Computed values

calcium cobalt fluoride (CaCoF6) (R-3, no. 148) was studied in r2SCAN+U (remark: the magnetic order is undecided), where its net magnetization equals 0.1 μB/atom.
intermetallic Ca5Ag3 (I4/mcm, no. 140) was studied in GGA-PBE, where its enthalpy of formation equals -0.3 eV per atom.
CuCd(OH)4 (Pm, no. 6) was studied in r2SCAN+D4, where its volume per atom equals 9 Å^3/atom.
Within r²SCAN, L-SbOF is found to have an enthalpy of formation of -1.9 eV per atom.
Within r²SCAN, SiNH (Pmn2_1, no. 31) is found to have a net magnetization of 0.0 μB/atom.
Within r2SCAN+U, barium manganese iron oxide (BaMnFe4O8) (P3, no. 143) is found to have a computed bandgap of 1.9 eV.
intermetallic CeCo2Al6 (P4/mmm, no. 123) was studied in r²SCAN, where its net magnetization equals 0.0 μB/atom.
cesium barium vanadium selenide (CsBaVSe4) (P2_1/m, no. 11) was studied in GGA-PBE, where its computed bandgap equals 1.2 eV.
Within r2SCANh, zinc beryllium nitride (ZnBe2N2) (P4_2/nmc, no. 137) is found to have an enthalpy of formation of -0.8 eV per atom.
BiCuF6 (R-3) was studied in r²SCAN, where its shear modulus equals 20 GPa and its Young's modulus of elasticity equals 44 GPa.
Within r2SCAN+rVV10, ZrH2Si2O5 (C2) is found to have a net magnetization of 0.0 μB/atom.
Within HSE, SrSeO3 (P2_1/m, no. 11) is found to have a computed smallest direct gap of 5.15 eV.
potassium lead oxide (K4PbO3) (P2_1, no. 4) was studied in HSE, where its computed bandgap equals 3.2 eV.
Al3NSO6 (R3m, no. 160) was studied in r²SCAN, where its compression modulus equals 192 GPa.
GeC6F3 (P1, no. 1) (spin polarization neglected) was studied in r2SCAN+rVV10, where its ρ_calc equals 2.62 g/cm^3, its cohesive energy equals 6.24 eV per atom and its DOS at EF equals 0.00 per eV per atom.
Within GGA-PBE, intermetallic Fe2HfSn (Fm-3m, no. 225) is found to have a ρ_calc of 11.34 g/cm^3, a cohesive energy of 5.08 eV per atom and a DOS at EF of 0.06 per eV per atom.
Mn2Fe4BP2 (Amm2, no. 38) was studied in GGA-PBE, where its enthalpy of formation equals -0.4 eV per atom.
As measured, YNiGa2 (Cmcm) has a volume of 17.18 Å³/atom (diffraction). Within r²SCAN, intermetallic YNiGa2 (Cmcm, no. 63) is found to have a volume per atom of 17 Å^3/atom.
Experiment gives K2SiF6 (Fm-3m) a volume of 14.95 Å³/atom (298 K, diffraction). cubic K2SiF6 was studied in PBE0, where its volume per atom equals 15 Å^3/atom.
Measurements on Mn2O3 (Ia-3) find a cohesive energy of 2267.9 kJ/mol (298.15 K, atomisation enthalpy at 298 K). Measurements on Mn2O3 (α, Ia-3) find a density of 4.89 g/cm³ (298 K). Within r²SCAN, post-perovskite Mn2O3 (Cmcm) is found to have a ρ_calc of 5.61 g/cm^3, a ΔE vs. competing phases of 92 meV per atom and a cohesive energy of 4.98 eV per atom.
Within r2SCAN+U, iron titanium oxide (Fe3Ti5O12) (P1, no. 1) is found to have a ρ_calc of 4.67 g/cm^3 and a ΔE vs. competing phases of 58 meV per atom.
intermetallic RhBe3 (P6_3/mmc, no. 194) (spin polarization neglected) was studied in r²SCAN, where its ρ_calc equals 5.78 g/cm^3, its cohesive energy equals 4.67 eV per atom and its DOS at EF equals 0.27 per eV per atom.
Within r²SCAN, MAB phase Mn2AlB2 is found to have an enthalpy of formation of -0.4 eV per atom.
Within r2SCAN+rVV10, ordered FrI0.25Br0.75 (Im-3m, no. 229) is found to have a volume per atom of 43 Å^3/atom.